Simulation summary

Compound; Space group; Theory; Result; measured
C18S2F10; P-1; r2SCAN+D4; volume per atom 12 Å³/atom; volume 12.09 Å³/atom (90 K, diffraction)
SrSn3S4; Pm; r2SCAN; "theoretical density 4.65 g/cc; E_hull (compound itself excluded from the hull) 36 meV per atom; cohesive energy per atom 3.87 eV/atom"; -
Sr3Al2P4; C2/c; r2SCAN; net magnetization 0.0 Bohr magnetons per atom; -
Cu6Ga5 (401) surface; Cm; r2SCAN; surface energy 0.8 J/m^2; -